Calculated properties

r2SCAN predicts that hollandite-type KV4O8 has a net magnetic moment μ of 0.38 μB per atom.
r2SCAN predicts that cubic perovskite strontium cobaltite has a net magnetic moment μ of 0.60 μB per atom. Experiment gives it a saturation moment per atom of 0.5 μB (cubic perovskite).
r2SCAN predicts that Tl2Cu(SeO4)2·6H2O Tutton's salt has a net magnetic moment μ of 0.03 μB per atom.
r2SCAN+U predicts that orthorhombic U2O2Cl5 in Cmmm has a net magnetic moment μ of 0.00 μB per atom.
r2SCAN gives tetragonal Ti2Ni9Rh in P4/mmm a net magnetic moment μ of 0.00 μB per atom.
r2SCAN+U predicts that triclinic InV3O8 in P1 has a net magnetic moment μ of 0.17 μB per atom.
r2SCAN+rVV10 gives monoclinic NbV2S6 in C2/m a net magnetic moment μ of 0.29 μB per atom.
r2SCAN+rVV10 gives Sr6ZnN in C2/m a net magnetic moment μ of 0.13 μB per atom.
r2SCAN predicts that MgGa2V3O8 in C2/m has a net magnetic moment μ of 0.00 μB per atom.
r2SCAN+U+rVV10 predicts that monoclinic Tl2NiI4Br2 in C2/m has a net magnetic moment μ of 0.00 μB per atom.
r2SCAN+U gives triclinic bismuth nickelate in P-1 a net magnetic moment μ of 0.00 μB per atom.
r2SCAN gives orthorhombic LaCo5P3 in Cmcm a net magnetic moment μ of 0.36 μB per atom.
r2SCAN+rVV10 gives rhombohedral MnPt3Se8 in R-3m a net magnetic moment μ of 0.00 μB per atom.
r2SCAN+U predicts that Mo4O11 in Cc has a net magnetic moment μ of 0.03 μB per atom.
r2SCAN+rVV10 predicts that monoclinic MnTaTe4 in C2/m has a net magnetic moment μ of 0.67 μB per atom.
r2SCAN+rVV10 gives rhombohedral Cr3TiTe8 in R-3m a net magnetic moment μ of 0.64 μB per atom.
r2SCAN predicts that triclinic Ag3FeF8 in P1 has a net magnetic moment μ of 0.00 μB per atom.
r2SCAN+U gives orthorhombic calcium manganite a net magnetic moment μ of 0.00 μB per atom.
r2SCAN+U+rVV10 predicts that NaV3Br8 in R-3m has a net magnetic moment μ of 0.67 μB per atom.
r2SCAN predicts that monoclinic La2NiRuO6 in P2_1/c has a net magnetic moment μ of 0.00 μB per atom.
r2SCAN+rVV10 gives monoclinic Gd2C2BrCl in Cm a net magnetic moment μ of 0.00 μB per atom.
r2SCAN predicts that orthorhombic CrWN2 in Amm2 has a net magnetic moment μ of 0.00 μB per atom.
r2SCAN gives HfFeP in Pnma a net magnetic moment μ of 0.00 μB per atom.
r2SCAN predicts that tetragonal YbOs2Si2 in I4/mmm has a net magnetic moment μ of 0.00 μB per atom.
r2SCAN predicts that hexagonal CoNb4S8 in P6_3/mmc has a net magnetic moment μ of 0.00 μB per atom.
r2SCAN predicts that monoclinic La2NiIrO6 in P2_1/c has a net magnetic moment μ of 0.30 μB per atom.
r2SCAN+U predicts that rhombohedral Ca3NiMnO6 in R-3c has a net magnetic moment μ of 0.09 μB per atom.
r2SCAN+U+rVV10 predicts that orthorhombic chromium pentafluoride in Pbcm has a net magnetic moment μ of 0.00 μB per atom.
r2SCAN gives rhombohedral Ba4Mn3ScO12 in R-3m a net magnetic moment μ of 0.00 μB per atom.
r2SCAN+rVV10 gives monoclinic Ba6IrO2 in C2/c a net magnetic moment μ of 0.07 μB per atom.
r2SCAN+U predicts that La2NiO4 in I4/mmm has a net magnetic moment μ of 0.00 μB per atom.
r2SCAN gives Ti3Cu4 in I4/mmm a net magnetic moment μ of 0.00 μB per atom.